vdW-DF2 run on Tl3VSe4 (I-43m) finished: enthalpy of formation = -0.7 eV/atom
PET-MAD-S 1.6 (machine-learned potential) run on ZnInF6 (R-3, #148), +1.8% shear strain between [0001] and [1-100] finished: strain energy E_s = 0.553 meV atom⁻¹, shear component of the stress tensor = 0.718 GPa
DFT (PBEsol) run on ε1-Cu3Ge (Pmmn, #59), +0.75% biaxial strain in the (001) plane finished: cell volume per atom = 12 Å³ per atom
DD-PBE0 run on CaMg2Sb2 (P-3m1) finished: computed lowest direct bandgap = 1.901 eV
DFT (PBEsol) run on PbCdSn2Se4 (P2/m), -1.5% uniaxial strain along [100] finished: strain energy E_s = 0.885 meV atom⁻¹, axial stress under uniaxial loading (tensile positive) = -0.723 GPa
r2SCAN meta-GGA run on AuPd4 (I4/mmm, #139) (remark: without LO-TO splitting) finished: ω_max(Γ) = 191 cm⁻¹
DFT (PBEsol) run on Hf2VCN2 (Imm2, #44) (remark: not the ground state; doubtful) finished: mean density of states in a window of roughly ±0.2 eV centred on E_F = 0.480 states/eV per atom, Voigt–Reuss–Hill shear modulus = 170.4 GPa, VRH Young's modulus = 421.9 GPa, orientationally averaged unscreened plasma frequency = 4.724 eV, (ρλ)_avg over directions = 10.33 10⁻¹⁶ Ω m², Poisson's ratio ν_H in the Hill approximation = 0.238
rSCAN run on hexagonal Mg3BN3 finished: cell volume per atom = 12 Å³ per atom; vs experiment: volume 12.46 Å³/atom (diffraction)
HISS run on SnSeTe (P-3m1) finished: computed band gap = 0.0 eV
r²SCAN+D3(BJ)-ATM run on Al2WO6 (P-31m, #162), -1.2% biaxial strain in the (0001) plane finished: static relative permittivity = 22
r2SCAN meta-GGA run on CaBiAsO6 (P312, #149), +1% biaxial strain in the (11-20) plane, other dimensions held (remark: without LO-TO splitting) finished: ω_max(Γ) = 653 cm⁻¹
r2SCAN meta-GGA run on Ca2HgZnS4 (R3m, #160) finished: cell volume per atom = 27 Å³ per atom
r2SCAN meta-GGA run on Sn2SiGe5 (Cm) finished: cell volume per atom = 25 Å³ per atom
r²SCAN+SOC run on Ge3Si3C2 (Cm) finished: mean density of states in a window of roughly ±0.2 eV centred on E_F = 0.070 states/eV per atom
r2SCAN meta-GGA run on Sn6SiC (P3m1, #156), -0.75% biaxial strain in the (0001) plane (remark: without LO-TO splitting) finished: ω_max(Γ) = 532 cm⁻¹
MACE-MPA-0 (machine-learned potential) run on ScAlCO (R-3m) finished: cell volume per atom = 12 Å³ per atom; vs experiment: volume 11.55 Å³/atom (293 K, diffraction)